DFT results

When ScCsBr2Cl in No. 123 is calculated with PBEsol, the density of states within about 0.2 eV of the Fermi energy is 0.521 states/eV per atom. We ran PBEsol on Ga2AlAs3 (gallium aluminum arsenide) in No. 44 (under uniaxial strain of +1.6% in the [010] direction) and found that its strain-induced change in total energy is 1.915 meV per atom and its stress along the uniaxial loading direction (positive for tension) is 1.675 GPa. We ran LDA on Nb2Cr2C3Si in No. 156 (biaxially strained by -1% in the (0001) plane) and found that its relative change in the (0001) interplanar spacing is 0.996 %. When CuSnO2 (copper tin oxide) in No. 99 is calculated with PBE+D3(BJ), the B0 is 38 GPa. We ran PBEsol on Fe3NiB2 (iron nickel boride) in No. 42 and found that its a-axis lattice constant is 4.179 Å, its unit-cell parameter b is 7.062 Å, its lattice parameter c is 7.116 Å, its ρ is 7.840 g cm⁻³, its average nearest-neighbour interatomic distance is 2.125 Å and its minimum distance from Ni to its nearest neighbors is 2.136 Å. When HfZrN (hafnium zirconium nitride) in No. 65 is calculated with vdW-DF-cx, the density of states within about 0.2 eV of the Fermi energy is 0.462 states/eV per atom. We ran PBEsol on SbAl3PAs3 in No. 6 and found that its ρ is 4.086 g cm⁻³, its average nearest-neighbour interatomic distance is 2.458 Å, its a-axis lattice constant is 6.849 Å, its unit-cell parameter b is 3.962 Å, its lattice parameter c is 6.947 Å and its interaxial angle β in the conventional cell is 98.83 degrees. We ran PBEsol on GeSiC2 in R3m and found that its static dielectric constant κ is 10.7. We ran revPBE on tetragonal WSi2 (biaxially strained by -1% in the (100) plane) and found that its mean atomic volume is 13.6 Å3/atom. In experiments on unstrained WSi2 (I4/mmm), the volume is 13.48 Å³/atom (diffraction). When YScAl2O6 (yttrium scandium aluminum oxide) in No. 121 is calculated with PBE, the ρ is 4.734 g cm⁻³, the average nearest-neighbour interatomic distance is 1.953 Å, the a-axis lattice constant is 5.206 Å, the lattice parameter c is 7.348 Å and the average Sc-site bond length (4 nearest neighbors) is 2.188 Å. We ran PBE on LiAg2Al intermetallic in No. 123 (biaxially strained by +1% in the (001) plane) and found that its density of states within about 0.2 eV of the Fermi energy is 0.256 states/eV per atom, its Fermi velocity averaged over the Fermi surface is 12.01 10⁵ m/s, its strain-induced change in total energy is 0.964 meV per atom and its ⟨σ∥⟩ (tension positive) is 1.229 GPa. We ran rev-vdW-DF2 on CdPbO2 (cadmium lead oxide) in No. 99 (remark: doubtful: the cell is unstable against strain in DFT) and found that its elastic constant C11 is 68.25 GPa, its elastic constant C12 is 92.34 GPa, its elastic constant C13 is 19.03 GPa, its elastic constant C33 is 23.95 GPa and its elastic constant C44 is 6.05 GPa. When Pt6CoSi (platinum cobalt silicide) in No. 123 (1.5 GPa) is calculated with SevenNet-0 (machine-learned potential), the mean atomic volume is 14.8 Å3/atom. When MgZn2O3 (magnesium zinc oxide) in No. 44 ([001], [100] shear strain component = +5.4%) is calculated with PBE, the average nearest-neighbour interatomic distance is 1.988 Å, the minimum distance from O to its nearest neighbors is 1.971 Å and the d_max from O to its first coordination shell is 2.019 Å. When ZnCdGa4O8 in F-43m (-4.5% biaxial strain in the (001) plane, other dimensions held) is calculated with PBEsol, the strain-induced change in total energy is 60.29 meV per atom and the ⟨σ∥⟩ (tension positive) is -21.02 GPa. We ran PBEsol on FeAl intermetallic in No. 221 (biaxially strained by +1% in the (110) plane) and found that its density of states within about 0.2 eV of the Fermi energy is 1.082 states/eV per atom, its Fermi velocity averaged over the Fermi surface is 3.131 10⁵ m/s, its spin polarisation of the electronic states near the Fermi level is -74.61 %, its largest on-site spin moment is 0.744 Bohr magnetons and its strain-induced change in total energy is 2.893 meV per atom. Measurements on unstrained FeAl (Pm-3m) find an ordered moment of 0 μB (for Fe). We ran PBE on Ba3SrMn4O12 (barium strontium manganese oxide) in No. 164 (remark: not the ground state) and found that its heat of formation is -2.21 eV atom⁻¹. We ran PET-MAD-S 1.6 (machine-learned potential) on Rh2ZnGe3 (rhodium zinc germanide) in No. 42 and found that its mean atomic volume is 15.6 Å3/atom. We ran PBEsol on cubic HfO2 in No. 225 (8 GPa) and found that its lowest zone-center optical phonon frequency (negative if imaginary) is 266.6 cm⁻¹ and its mean high-frequency relative permittivity is 5.215. In experiments on HfO2 (phase not stated) at ambient pressure, the electronic permittivity is 4 (refractive index squared). When Sn2Si in P3m1 is calculated with PET-OMat-S (machine-learned potential), the elastic constant C44 is 23.99 GPa, the ν_VRH is 0.248, the estimated Vickers hardness (empirical correlation) is 4.013 GPa, the polycrystalline longitudinal sound velocity is 4.080 km/s, the isotropic aggregate VS is 2.361 km/s and the ΘD (elastic) is 248.8 K. When hexagonal BN (biaxially strained by -3% in the (0001) plane) is calculated with HSE06@PBE, the calculated minimum direct band gap is 5.118 eV. Measurements on BN (hexagonal (h-BN), P63/mmc) find a smallest direct gap of 6.45 eV (film, doped, 300 K, photocurrent excitation spectroscopy). When Sc2AlN3 (scandium aluminum nitride) in No. 123 is calculated with PBEsol, the polycrystalline shear modulus in the Voigt-Reuss-Hill approximation is 170.7 GPa, the Young's modulus (Voigt–Reuss–Hill average) is 406.7 GPa, the elastic constant C11 is 455.6 GPa, the elastic constant C12 is 73.64 GPa, the elastic constant C13 is 125.7 GPa and the elastic constant C33 is 414.0 GPa. When RuAl intermetallic in No. 198 (cell parameters taken from RuSi) is calculated with rev-vdW-DF2, the density of states within about 0.2 eV of the Fermi energy is 0.675 states/eV per atom. When BaMnPbBi intermetallic in No. 44 is calculated with PBEsol, the density of states within about 0.2 eV of the Fermi energy is 0.635 states/eV per atom, the spin polarisation of the electronic states near the Fermi level is 1.00 % and the largest on-site spin moment is 3.941 Bohr magnetons.